crystal  space group  system  method  remark  result  experiment
Li<sub>3</sub>Cd  #225  -  revPBE+D3(BJ)  -  calculated energy band gap 0.00 eV  -
RuAl<sub>2</sub>  #139  -  WC  -  E<sub>f</sub> -0.65 eV atom⁻¹  -
ZnAl2O4 spinel  Fd-3m  +1.5% biaxial strain in the (001) plane  PBE  without LO-TO splitting  ω<sub>max</sub>(Γ) 725 cm-1  unstrained ZnAl2O4 (Fd-3m): highest zone-centre phonon = 758 cm⁻¹ (single crystal, Raman)
Bi2Se  I41/amd  -  PBEsol  -  mean atomic volume 31.3 Å3/atom  -
ZnSe  P4/nmm  -  HSE06  -  calculated minimum direct band gap 2.750 eV  ZnSe (F-43m): band gap = 2.7 eV (p-type)
TaNbN<sub>2</sub>  #150  -  MACE-MPA-0 (machine-learned potential)  -  mean atomic volume 11.3 Å3/atom  -
Ti<sub>5</sub>C<sub>2</sub>N<sub>3</sub>  #166  with the lattice vectors of Zr<sub>5</sub>C<sub>2</sub>N<sub>3</sub>  SCAN  -  N(E) within ~0.2 eV of E<sub>F</sub> 0.447 states/eV per atom  -
MgPb  #123  +2.4% biaxial strain parallel to (001)  r2SCAN+D3(BJ)  -  N(E) within ~0.2 eV of E<sub>F</sub> 0.403 states/eV per atom; mean Fermi velocity ⟨v<sub>F</sub>⟩ 13.22 10⁵ m/s; average in-plane stress (tensile positive) 1.959 GPa  -
anatase-type ZrO2  I41/amd  -  PBEsol  -  crystal density 4.840 g cm⁻³  ZrO2 (baddeleyite, P21/c): density = 5.826 g/cm³
β-Mg<sub>2</sub>Si  -  -  HSE06@PBE  -  calculated minimum direct band gap 2.586 eV  smallest direct gap = 2.17 eV
GeSb<sub>2</sub>Se<sub>2</sub>Te<sub>2</sub>  -  nanosheet  LAK  doubtful  E<sub>vac</sub> − E<sub>VBM</sub> 5.67 eV  -
NaMn<sub>5</sub>O<sub>8</sub>  #53  -  r2SCAN  -  maximum site-projected spin moment 4.390 Bohr magnetons  -
TaSi<sub>2</sub>  #70  -  PBE  -  DOS at the Fermi level 0.311 states/eV per atom  -
TmPrFe<sub>2</sub>Si<sub>4</sub>  #71  -  PBE  -  cell parameter a 4.014 Å; b-axis lattice constant 8.548 Å; cell length c 15.80 Å  -
beta-BiI  #12  (100) plane strained biaxially by +1%, remaining dimensions unchanged  HSE06@PBE  -  calculated energy band gap 1.04 eV  BiI (C2/m): band gap = 0.14 eV (ARPES on cleaved)
Ta<sub>3</sub>Ti<sub>2</sub>WN<sub>6</sub>  #143  +2.4% biaxial strain parallel to (0001)  PBE  -  cell parameter a 5.298 Å; cell length c 5.700 Å; crystal density 10.86 g cm⁻³; average nearest-neighbor distance 2.082 Å; d<sub>min</sub>(Ta–first shell) 2.167 Å; largest Ta–ligand distance in the first coordination shell 2.191 Å  -